formula, symmetry, system, method, remark, result, experiment
orthorhombic ordered Mg0.5Zn0.5Se, Pmc21, -, DFT-LDA, -, computed smallest direct gap 1.660 eV, -
tetragonal ordered Ba0.5Ca0.5O, P4/nmm, -, r2SCAN meta-GGA, -, computed smallest direct gap 2.611 eV, -
cinnabar (HgS), P3221, +3% shear strain between [1-100] and [11-20], SCAN0, -, computed smallest direct gap 3.423 eV, unstrained HgS (P3121): band gap 2.0 eV (red form)
monoclinic Si3C4, C2/m, [100]–[010] shear strain: +1.5%, DFT-LDA, -, computed smallest direct gap 1.397 eV, -
alpha-niobium dioxide, I41/a, -, r2SCAN+SOC, -, computed smallest direct gap 0.792 eV, -
tetragonal RbGaHf2O6, P4/mmm, ε_biax = +3% in the (110) plane, r2SCAN meta-GGA, -, computed smallest direct gap 2.315 eV, -
anorpiment (diarsenic trisulfide), -, -, HSEsol, -, computed smallest direct gap 2.848 eV; median energy of the optical transitions 6.018 eV, "As2S3 (phase not stated): smallest direct gap 2.9 eV (single crystal, optical absorption and reflectivity)"
triclinic C6H8B2Te4, P-1, -, MN15-L, -, computed smallest direct gap 1.885 eV, -
trigonal Pb3SrTa2O9, P-3m1, -, HSE06 hybrid DFT, -, computed smallest direct gap 3.882 eV, -
hexagonal ordered GaSe0.75S0.25, P63mc, +1.2% strain applied along the [1-100] axis, EV93, -, computed smallest direct gap 1.505 eV, -
rhombohedral La2CdPtO6, R-3, -1.2% strain applied along the [1-100] axis, evGW@r2SCAN, -, computed smallest direct gap 4.125 eV, -
monoclinic C2H6Zn, P21/c, 3 GPa, rVV10, -, computed smallest direct gap 4.274 eV, -
orthorhombic TlAuSe, Cmcm, at the lattice parameters of KAuSe, DFT (PBEsol), doubtful: the gap is so narrow that the bands may be crossed or inverted, computed smallest direct gap 0.100 eV, -
hexagonal germanium carbide, P63/mmc, -1.2% strain applied along the [0001] axis, vdW-DF2, -, computed smallest direct gap 0.593 eV, -
K2ZrTiO6, Cm, "+1.6% uniaxial strain along [100], other dimensions held", DD-r2SCANH, -, computed smallest direct gap 5.068 eV, -
tetragonal RaAgSCl, P4/nmm, -, DFT (PBEsol), -, computed smallest direct gap 1.407 eV, -
tetragonal sodium bismuth sulfide, I41/amd, "+1% [110] uniaxial strain, lateral dimensions fixed", HSE06@PBE, -, computed smallest direct gap 1.270 eV, "NaBiS2 (alloy, Fm-3m): band gap 1.4 eV (nanostructure, optical absorption)"
triclinic CdHgGe2P3As, P1, -, WC, doubtful: the gap is so narrow that the bands may be crossed or inverted, computed smallest direct gap 0.047 eV, -
monoclinic aluminium niobate, -, -, DD-RSH-CAM, -, computed smallest direct gap 7.095 eV, -
rhombohedral LaYScAlO6, R3, "-1.5% [11-20] uniaxial strain, lateral dimensions fixed", r2SCAN+rVV10, -, computed smallest direct gap 4.936 eV, -
orthorhombic Li2TaNbO6, Imm2, -, r2SCAN+rVV10, -, computed smallest direct gap 3.132 eV, -
orthorhombic Mg3Zn2Se2Te3, Imm2, -, vdW-DF-C09, -, computed smallest direct gap 1.849 eV, -
monoclinic Cd5ZnS2Te4, Cm, ε_biax = +3% in the (001) plane, r2SCAN meta-GGA, -, computed smallest direct gap 0.823 eV, -
orthorhombic CaPb2Hf3O9, Cmmm, 4.5 GPa, vdW-DF-cx, -, computed smallest direct gap 3.139 eV, -